First-principles data

According to r2SCAN, Ba$_{3}$NiO$_{4}$ in R3c (remark: the magnetic order is undecided) has a maximum local moment m$_{max}$ of 1.37 Bohr magnetons, a J$_{s}$ of 0.16 T and an energy of the lowest non-ferromagnetic order relative to the ferromagnetic state of -1 meV per magnetic atom.
According to r2SCAN, Sr2Mn2CuAs2O2 in I-4m2 has a maximum local moment m$_{max}$ of 3.90 Bohr magnetons, a J$_{s}$ of 0.01 T, a Fermi-level spin polarization magnitude of 44 % and an energy of the lowest non-ferromagnetic order relative to the ferromagnetic state of -68 meV per magnetic atom. In the lab, Sr2Mn2CuAs2O2 (alloy, I4/mmm) shows an ordered moment of 3.89 μB (for Mn, 4 K, neutron powder diffraction).